Computed values

| Compound | Symmetry | Theory | Volume per atom [A^3/atom] | experiment |
|---|---|---|---|---|
| LiSc3 intermetallic | Pm-3m | PET-OMat-S (machine-learned potential) | 23.4 | - |
| Zn2Cd2SeTe3 | R3m | Stillinger-Weber (force field) | 29.5 | - |
| cesium rubidium lanthanum silicide CsRbLa2Si8 | C2 | PET-OMat-S (machine-learned potential) | 24.3 | - |
| Pb3CGe2 | F222 | PBEsol | 26.8 | - |
| Ca6Ge2SO | Fm-3m | r2SCAN | 24.5 | - |
| Zn2Mg2S3Te | Amm2 | PBEsol | 23.0 | - |
| SnSiO4 | I41md | r2SCAN | 10.0 | - |
| SnSiGe2 | P-4m2 | PET-OMAD-S (machine-learned potential) | 24.6 | - |
| B19 MoIr | Pmma | PBE | 15.0 | volume = 14.64 Å³/atom (diffraction) |
| cubic rubidium hexaiodostannate(IV) | - | PET-MAD-S 1.6 (machine-learned potential) | 43.4 | volume = 43.36 Å³/atom (diffraction) |
| nickel platinum silicide Ni4Pt2Si3 | Amm2 | PBE | 12.8 | - |
| MoW3Se6Te2 | Pm | PET-OMat-S+D3(BJ) (machine-learned potential) | 21.2 | - |
| CaZn3Cu2 intermetallic | P6/mmm | PET-MAD-S 1.6 (machine-learned potential) | 16.0 | - |
| WTeSe | Pm | rev-vdW-DF2 | 23.1 | - |
| Nd2SbO2 | I4/mmm | PBE | 21.6 | - |
| Pt2NiPd2 intermetallic | Cm | LDA | 13.7 | - |